compound & symmetry & case & theory & result & measured \\
\hline
rhombohedral ScSiSe$_{3}$ & R-3, rhombohedral & temperature: 600, bands: hse06, carriers: electrons, doping: 19 & strained cells' stresses (r2SCAN+rVV10) & longitudinal elastic modulus (AMSET input) 59 GPa & - \\
rhombohedral Ti$_{4}$NbC$_{3}$N$_{2}$ & R-3m, rhombohedral & spin-orbit: if heavy & isotropic Eliashberg theory in r2SCAN & r2SCAN superconducting transition temperature from isotropic Eliashberg theory including any spin-orbit correction 1.7 K & - \\
Ti2VC3 & Immm & - & r²SCAN & bulk elastic modulus 282 GPa & - \\
monoclinic MoB$_{2}$O$_{6}$ & C2, monoclinic & - & HSE06 & enthalpy of formation -2.2 eV atom⁻¹ & - \\
rhombohedral MgSb$_{2}$Te$_{4}$ & R-3m, rhombohedral & temperature: 300, bands: hse06, carriers: electrons, doping: 19 & phonons at Γ and the response to a field (r2SCAN+rVV10) & ε$_{static}$ as supplied to AMSET 58.0; effective energy of the polar optical phonons 20 meV & - \\
MgCu3H & Pm-3m & - & r²SCAN & average volume per atom 11 Å^3/atom & - \\
orthorhombic Sr$_{2}$NiH$_{4}$ & Pnma, orthorhombic & - & r2SCAN with the gap of HSE06, with independent particles & imaginary part of the film's refractive index at 193 nm 0.64; optical constant n of the film at a wavelength of 193 nm 2.04 & - \\
rhombohedral ordered Ga$_{0.25}$Al$_{0.75}$N & R3m, rhombohedral & temperature: 300, grain: 20 & HSE06 & largest eigenvalue of the κ$_{l}$ tensor at room temperature (HSE06 + BTE) 162.74 W/mK; isotopically pure mean κ$_{L}$ at room temperature (HSE06, BTE) 136.68 W/mK; 4ph share of the total scattering rate of heat-carrying phonons at room temperature (HSE06 phonon BTE) 2.0 %; phonon mean-free-path at a normalised accumulated thermal conductivity of 0.5 at room temperature (Peierls–Boltzmann equation, HSE06) 129.1 nm; phonon thermal conductivity along a at room temperature from the BTE with HSE06 force constants 162.74 W/mK; phononic thermal conductivity κ$_{ph}$ parallel to the crystallographic b axis at room temperature from the BTE at the HSE06 level 162.74 W/mK & - \\
tetragonal Re$_{4}$IrAl$_{2}$ & I4/mmm, tetragonal & - & r²SCAN & average volume per atom 14 Å^3/atom & - \\
tetragonal Pt$_{8}$Te(112) & I4/mmm, tetragonal & - & r2SCAN+rVV10 & electron work function 5.0 eV & - \\
layered LiCoO2 & R-3m & temperature: 300 & Boltzmann equation in r2SCAN+U+rVV10 & r2SCAN+U+rVV10 mean lattice thermal conductivity κ$_{l}$ at room temperature 34.3 W/mK; minimum over directions of the lattice thermal conductivity κ$_{l}$ at room temperature from Boltzmann transport using r2SCAN with a Hubbard U correction 9.83 W/mK; lattice thermal conductivity anisotropy κ$_{max}$/κ$_{min}$ at room temperature (r2SCAN+U, BTE) 4.73; average frequency-normalised phonon broadening at room temperature from r2SCAN+U Boltzmann transport calculations 1.30 %; off-diagonal share of the phonon thermal conductivity at room temperature in an r2SCAN+U BTE calculation 1.00 % & thermal conductivity 4 W/(m K) (polycrystal, 280 K, steady-state) \\
AuSi2AsP2 & Cmc21 & - & HSEsol, of the electrons alone, at long wavelengths & birefringence 0.105; optical refractive index 3.717 & - \\